Computed values

[PBEsol] AlSb in F-43m, +1.5% biaxial strain in the (111) plane: mean atomic volume = 30 Å³/atom; vs lab value: unstrained AlSb (F-43m): volume 28.86 Å³/atom (diffraction)
[HSE06] ScInCu2O4 in P312 (remark: doubtful: it includes the strain energy of another functional's geometry): E − E(P-3m1 ordering) = 15.36 meV/atom
[rev-vdW-DF2] ReVSe4 in P-6m2: ΔHf = -0.4 eV per atom
[LDA] Ni4CoSi10 in R-3m, -1.2% isotropic strain within the (0001) plane: mean atomic volume = 12 Å³/atom